First-principles data

With DFT-r2SCAN, we obtain for Cs3RhF6 [Fm-3m, cubic] a volume of 21.4 Å³/atom.
Calculations on Th5Pt2In4 [Pbam, orthorhombic] with DFT-r2SCAN yield a volume of 26.7 Å³/atom.
Calculations on Ba2GeSe4 [P21/m] with r2SCAN+rVV10 yield a volume of 30.7 Å³/atom. As measured, it has a volume of 30.72 Å³/atom (diffraction).
With DFT-r2SCAN, we obtain for barium polonide [P6_3/mmc, hexagonal] (ISPIN = 1) a volume of 57.4 Å³/atom.
Calculations on LiSrCl3 [P6_3/mmc, hexagonal] with r2SCAN+rVV10 yield a volume of 20.9 Å³/atom.
With DFT-r2SCAN, we obtain for YCrB4 [Cmmm, orthorhombic] a volume of 9.8 Å³/atom. As measured, YCrB4 (Pbam) has a volume of 9.87 Å³/atom (diffraction).
Calculations on NaSe [P-62m] with DFT-r2SCAN yield a volume of 25.9 Å³/atom.
Calculations on CaAu2O4 [I4_1/a, tetragonal] with DFT-r2SCAN yield a volume of 13.0 Å³/atom. Experiment gives it a volume of 12.86 Å³/atom (diffraction).
Calculations on SrIBr [Pnma] with r2SCAN+rVV10 yield a volume of 33.0 Å³/atom.
With DFT-r2SCAN, we obtain for NdMnCuGe2 [P4_2/mmc, tetragonal] a volume of 18.3 Å³/atom.
Calculations on Mg6As2O11 [P-1, triclinic] with DFT-PBE yield a volume of 11.1 Å³/atom.
With rev-vdW-DF2, we obtain for Cs2AgSr2I5 [P4/mmm, tetragonal] a volume of 46.2 Å³/atom.
With DFT-HSE06, we obtain for Na2MgSe2 [Ibam, orthorhombic] a volume of 25.6 Å³/atom.
With DFT-PBE, we obtain for sodium germanate [Cmc2_1, orthorhombic] a volume of 14.4 Å³/atom. In the lab, it shows a volume of 13.83 Å³/atom (diffraction).
With r2SCAN+rVV10, we obtain for LuBiO2I2 [P4mm] a volume of 23.7 Å³/atom.
With r2SCAN+rVV10, we obtain for CsMn4PSe3 [Amm2, orthorhombic] a volume of 28.5 Å³/atom.